Simulation summary

| crystal | space group | case | method | remark | result | measured |
|---|---|---|---|---|---|---|
| FeCo | R-3m | - | LDA (VWN) | - | density of states N(E) averaged over approximately E_F ± 0.2 eV 1.800 states/eV per atom; mean Fermi velocity ⟨v_F⟩ 2.504 10⁵ m/s; electron spin polarization in an energy window around E_F 15.86 %; largest atomic spin magnetic moment 1.797 μ_B | FeCo (Pm-3m): ordered moment 2.9 μB (for Fe) |
| fluorite-type PtAl2 | #225 | - | LDA | - | density of states N(E) averaged over approximately E_F ± 0.2 eV 0.394 states/eV per atom; mean Fermi velocity ⟨v_F⟩ 9.877 10⁵ m/s | - |
| orthorhombic MnFePd3Ni3 | #38 | -1.5% biaxial strain parallel to (001) | RPBE | - | density of states N(E) averaged over approximately E_F ± 0.2 eV 0.703 states/eV per atom; electron spin polarization in an energy window around E_F -50.56 %; largest atomic spin magnetic moment 3.727 μ_B; energy relative to the unstrained structure 4.212 meV/atom; average in-plane stress (tensile positive) -3.278 GPa | - |
| cubic LiPd7 | #225 | - | PBE | doubtful | density of states N(E) averaged over approximately E_F ± 0.2 eV 1.442 states/eV per atom | - |
| hcp Ni | - | - | PBEsol | - | density of states N(E) averaged over approximately E_F ± 0.2 eV 1.987 states/eV per atom; electron spin polarization in an energy window around E_F -82.92 %; largest atomic spin magnetic moment 0.643 μ_B; energy relative to bcc -76.16 meV/atom | Ni (Fm-3m): ordered moment 0.62 μB (for Ni, neutron scattering) |
| Pt4Zn3Sn3 | P2/m | - | SCAN | - | density of states N(E) averaged over approximately E_F ± 0.2 eV 0.240 states/eV per atom | - |
| RuCoNiSi6 | Imm2 | +4.5% shear strain between [100] and [001] | LDA | - | density of states N(E) averaged over approximately E_F ± 0.2 eV 0.343 states/eV per atom; energy relative to the unstrained structure 3.362 meV/atom; shear stress σ_s 1.775 GPa | - |
| tetragonal TaWAl6 | #123 | - | PBEsol | - | density of states N(E) averaged over approximately E_F ± 0.2 eV 0.458 states/eV per atom; polycrystalline shear modulus in the Voigt-Reuss-Hill approximation 90.93 GPa; Young's modulus E in the Hill approximation 225.8 GPa; elastic constant C11 219.0 GPa; elastic constant C12 143.9 GPa; elastic constant C13 74.19 GPa | - |